DFT results

Calculations on BaAgAl in P4/nmm with HSE yield a lowest optical phonon at the zone centre (negative if imaginary) of 33.16 cm⁻¹. When HfO2 (P21/c) is measured, the volume is 11.53 Å³/atom (diffraction). With DFT-LDA, we obtain for OII-hafnia a volume of 9 Å³ per atom. With MS0, we obtain for NaOsF6 in #148 a formation energy of -1.9 eV per atom. With HISS, we obtain for Ba2SrRuSe6 in R-3 a net magnetic moment of 0.4 μB per atom.